Calculated properties

BaZnAlSi2 (space group I-4m2), neutral Si vacancy, 25-atom cell, from the pure elements by r²SCAN → defect formation energy 1.0 eV
Al5NAs4 (space group Cm) by GGA-PBEsol → isotropic aggregate VS 3.399 km s⁻¹, elastic Debye temperature θD 417.9 K
RhPoBr, neutral polonium vacancy in a sheet, 36-atom cell, from the pure elements by TM (remark: doubtful: it includes the strain energy of another functional's geometry) → defect formation energy 2.9 eV
CdGaNO (space group Pca21), lead replacing gallium, 1 in 8 by r²SCAN → a 5.877 angstrom, lattice parameter b 6.973 angstrom, lattice parameter c 5.433 angstrom, mean distance between the dopant and its 4 nearest neighbours 2.168 angstrom, atomic volume change ΔΩ/Ω0 3.700 %
tetragonal scheelite BiVO4 (space group I41/a), silver replacing vanadium, 1 in 4 by TASK → cell spin magnetic moment 0.023 Bohr magnetons, maximum site-projected spin moment 0.005 Bohr magnetons
ZnHg3Te4 (space group Pmn21) by PET-MAD-S 1.6 (machine-learned potential) → elastic Debye temperature θD 151.8 K
Sc2NiGa (space group P4/mmm), neutral nickel on the gallium site, 32-atom cell, from the pure elements by GGA-PBEsol → defect formation energy 0.5 eV
Mg6CrNiO8 (space group P4/mmm) by r²SCAN → a 4.236 angstrom, lattice parameter c 8.368 angstrom
ScAuCuGa (space group F-43m), Pd substituting for Cu, 1 in 8 by r2SCAN+SOC → electronic density of states near the Fermi level (within about 0.4 eV) 0.360 states/eV per atom
α-CuInSe2, tungsten replacing copper, 10% W by HSE → theoretical maximum gap around the Fermi energy 0.661 eV, theoretical E_LUMO − E_HOMO 0.000 eV [observed: undoped CuInSe2 (chalcopyrite, I-42d): band gap 1.04 eV (single crystal, 300 K, spectroscopic ellipsometry)]
GeSi2 (space group I41/amd), neutral silicon on the germanium site, 30-atom cell, Ge-rich by HSE (remark: doubtful: it includes the strain energy of another functional's geometry) → defect formation energy -0.1 eV
RuCrO4 (space group Cmmm), (0 1 0) surface, 9.6 Å film by r²SCAN (remark: doubtful) → magnetic moment per atom 0.5 μ_B/atom
TaCu2Al (space group P4/mmm), (110) surface, 4.0 Å film by HSE → theoretical bandgap 0.0 eV
Ti2CrSi2 (space group P4/mbm) by HSE → V/N 14 Å³ per atom
SrZn2Al6 (space group P4/mmm), neutral strontium on the aluminum site (site 1 of 3), 36-atom cell by HSE → electronic density of states near the Fermi level (within about 0.4 eV) 0.350 states/eV per atom
ScTaN2O (space group Ima2) by GGA-PBEsol → formation enthalpy -2.0 eV per atom